DFT (LDA) gives Sc2TiInO6 in R3 (on the lattice of Sc2TiBiO6) a DOS near E_F (about ±0.2 eV) of 0.449 states/eV per atom.

DFT-r2SCAN gives hexagonal Ti4C2PSe in #187 a DOS near E_F (about ±0.2 eV) of 0.395 states/eV per atom, a Voigt–Reuss–Hill shear modulus of 134.9 GPa, a Hill-averaged Young's modulus of 325.1 GPa, an elastic constant C11 of 332.2 GPa, an elastic constant C12 of 93.27 GPa and an elastic constant C13 of 109.7 GPa.

DFT (LDA) gives trigonal VTi2SSe5 in #156 (+3% shear deformation between [11-20] and [1-100]) a DOS near E_F (about ±0.2 eV) of 0.411 states/eV per atom, a degree of spin polarisation around E_F of 25.96 % and a maximum site-projected spin moment of 1.052 μB.

SG4 predicts that tetragonal CrNi2Se4 in #111 has a DOS near E_F (about ±0.2 eV) of 1.083 states/eV per atom.

DFT-PBEsol predicts that tetragonal Bi5InBa2 in #107 has a DOS near E_F (about ±0.2 eV) of 0.592 states/eV per atom.

DFT-r2SCAN predicts that AlFe2B2 MAB phase (+2.4% isotropic strain within the (001) plane) has a DOS near E_F (about ±0.2 eV) of 0.204 states/eV per atom, a degree of spin polarisation around E_F of 17.73 % and a maximum site-projected spin moment of 1.560 μB. In the lab, unstrained AlFe2B2 (Cmmm) shows an ordered moment of 1.22 μB (for Fe, 5 K, SQUID saturation magnetization per Fe atom).

DFT-r2SCAN predicts that orthorhombic Ni2Pt2CoFe3 in #47 has a DOS near E_F (about ±0.2 eV) of 0.528 states/eV per atom, a degree of spin polarisation around E_F of -43.97 % and a maximum site-projected spin moment of 3.104 μB.

vdW-DF3-opt2 predicts that CaAuGa6 in P4/mmm (at 10 GPa) has a DOS near E_F (about ±0.2 eV) of 0.224 states/eV per atom.